First-principles data

Within GFN1-xTB (tight binding), ordered InAs₀.₈₇₅Sb₀.₁₂₅ in P4̄m2, tetragonal ((001) in-plane biaxial strain of +1.2%) is found to have an average volume per atom of 29.0 Å³/atom.
the Zr-Ru-Ni compound Zr₂Ru₃Ni in R3̄m, rhombohedral was studied in SevenNet-l3i5 (machine-learned potential), where its average volume per atom equals 16.0 Å³/atom.
nickel sulfide (Ni₃S₄) in Fd3̄m, cubic was studied in r2SCAN, where its average volume per atom equals 14.8 Å³/atom. In the lab, it shows a volume of 15.10 Å³/atom (diffraction).
Within r2SCAN, the Ta-W-Ru compound Ta₆W₅Ru in Immm, orthorhombic is found to have an average volume per atom of 16.6 Å³/atom.
Within r²SCAN+rVV10, PtS₃SeTi in Pm, monoclinic is found to have an average volume per atom of 20.0 Å³/atom.
Within PBEsol, chromium silver zinc selenide (Cr₄AgZnSe₈) in F4̄3m, cubic is found to have an average volume per atom of 20.4 Å³/atom.
Al3Sc2In2N7 in I4/mmm (+0.75% biaxial strain in the (001) plane) was studied in PET-OMAD-S (machine-learned potential), where its average volume per atom equals 10.6 Å³/atom.
Within PET-OMat-S (machine-learned potential), nickel chromium sulfide (NiCr₂S₄) in C2/m, monoclinic is found to have an average volume per atom of 15.7 Å³/atom.
Within PBEsol, Ru9Ni in P-6m2 is found to have an average volume per atom of 13.1 Å³/atom.
Within r²SCAN+D3(BJ), CH4N2Se in Pmc21 is found to have an average volume per atom of 11.6 Å³/atom.
Cd₄SeTe₄Zn in I4̄m2, tetragonal was studied in AM05, where its average volume per atom equals 31.7 Å³/atom.
Within BLYP, ordered Mg₀.₄Cd₀.₆S in I4̄m2, tetragonal is found to have an average volume per atom of 26.0 Å³/atom.